Simulation summary

rev-vdW-DF2 gives hexagonal-diamond germanium (P63/mmc) (remark: without LO-TO splitting) a highest optical phonon frequency at Γ of 277 1/cm. Measurements on it find a highest zone-centre phonon of 299 cm⁻¹ (4-layer polytype, powder, Raman).

r²SCAN+D3(BJ)-ATM gives B1 sodium bromide a low-frequency dielectric constant of 5.8. In the lab, NaBr (Fm-3m) shows a static permittivity of 6.38.

PBEsol gives FeSb (Cmcm) (+0.5% biaxial strain in the (001) plane) a net spin moment of 0.00 Bohr magnetons per atom.

LDA predicts that AlInN2 (P3m1) (+3% strain applied along the [0001] axis) has a directionally averaged hole effective mass (harmonic mean) of 0.331 m0.

PBE gives FeSn2W (P21) an average volume per atom of 18.2 Å3/atom.

PET-MAD-S 1.6 (machine-learned potential) gives Sn5GeSi10 (P2) a heat of formation of 0.13 eV atom⁻¹.

PBEsol predicts that theta-Al2O3 (C2/m) (-1.6% biaxial strain in the (001) plane) has an average volume per atom of 9.2 Å3/atom. As measured, unstrained Al2O3 (C2/m) has a volume of 9.37 Å³/atom (diffraction).

GFN1-xTB (tight binding) predicts that Ge2SiSn (P3m1) (P3m1 ordering, 75% unlike pairs) has a total-energy difference E − E(ordered P31m) of -21.37 meV per atom.

r²SCAN gives F3HgNi (Pm-3m) an average volume per atom of 13.0 Å3/atom.

EAM (force field) predicts that Al6CoNi5 (P2/m) (-0.8% (001) biaxial strain) has an average volume per atom of 11.3 Å3/atom.

PBE+D3(BJ) predicts that W4SSe7 (P3m1) (-2% uniaxial strain along [11-20]) has an average volume per atom of 19.3 Å3/atom.

PBEsol predicts that rock-salt aluminum nitride has an average volume per atom of 8.3 Å3/atom. Measurements on AlN (P63mc) find a volume of 10.43 Å³/atom (diffraction).

PBEsol gives OSe3Zn4 (Cm) a mean Se-site bond distance (CN = 4) of 2.425 Å.

MACE-MPA-0 (machine-learned potential) predicts that AlAsGa3Sb3 (R3m) (remark: without LO-TO splitting) has a highest optical phonon frequency at Γ of 326 1/cm.

r²SCAN+D4 gives monoclinic barium bismuthate (C2/m) (+2% (100) biaxial strain) an average volume per atom of 17.0 Å3/atom. As measured, unstrained BaBiO3 (C2/m) has a volume of 16.35 Å³/atom (diffraction).

PBE gives C2HfTi (Pmmn) (+2.25% (010) biaxial strain) an electronic density of states near the Fermi level (within about 0.2 eV) of 0.144 states/eV per atom and an average of the two in-plane principal stresses (tension taken as positive) of 11.04 GPa.

RPBE predicts that Mo2TaW (P2/m) (+2% (001) biaxial strain) has an average volume per atom of 17.0 Å3/atom.

PBE gives cadmium indium selenide (CdIn2Se4) (I-42m) (at p = 3 GPa) an average volume per atom of 27.5 Å3/atom.

PBEsol gives GaInP2 (P3m1) (remark: doubtful) a mean electronic dielectric constant ε_∞ of 10.97 and a n_∞ (orientational average) of 3.312.

PBE gives GeO4Si (P1) (P1 ordering, 50% unlike pairs) a heat of formation of -2.20 eV atom⁻¹.

HSEsol predicts that triniobium octabromide (Nb3Br8) (R-3m) has a computed minimum direct band gap of 0.161 eV. When it is measured, the optical gap is 0.37 eV (layer-dimerized low-temperature phase, single crystal, FTIR transmission spectroscopy).

PBEsol gives KNbO3 (Pm-3m) (+2% biaxial strain in the (001) plane) (remark: doubtful) a lowest ω_opt(Γ) (< 0 if imaginary) of -286.6 1/cm.

PBEsol gives Co3Fe4Ni (Cmmm) (remark: doubtful: it includes the strain energy of another functional's geometry) a heat of formation of 0.00 eV atom⁻¹.

PBEsol gives Hf3WO8 (Pmmm) (+2% biaxial strain in the (001) plane) a unit-cell parameter a of 3.609 Å, a lattice constant b of 5.059 Å, a c of 6.950 Å, a D_calc of 11.09 g/cc, an average nearest-neighbor distance of 2.153 Å and a shortest O–neighbor distance in the first coordination shell of 2.140 Å.

PBE gives GeO8Sn3 (R-3) an average volume per atom of 11.2 Å3/atom.

vdW-DF gives 2H-LiNbS2 (P63/mmc) an average volume per atom of 16.7 Å3/atom. Measurements on LiNbS2 (P63/mmc) find a volume of 15.49 Å³/atom (diffraction).

PBEsol gives CdMgSe2 (R3m) a heat of formation of -0.88 eV atom⁻¹.

PBE gives a sheet of MoTe2 (+0.5% biaxial strain in its plane) an electron affinity of 3.85 eV.

MACE-MPA-0 (machine-learned potential) gives MnSe2Zn (P3m1) (-2.4% (11-20) biaxial strain) a strain energy per atom of 6.025 meV per atom and an average of the two in-plane principal stresses (tension taken as positive) of -1.566 GPa.

HSE06@PBE gives Ge3N8Sn3 (R-3m) (+1% (11-20) biaxial strain) a computed minimum direct band gap of 1.495 eV.

BLYP gives CoFe2Pd (R3m) a net spin moment of 1.87 Bohr magnetons per atom.

LDA gives Al3In5N8 (C2/m) (-0.5% (010) biaxial strain) a computed band gap E_g of 1.08 eV.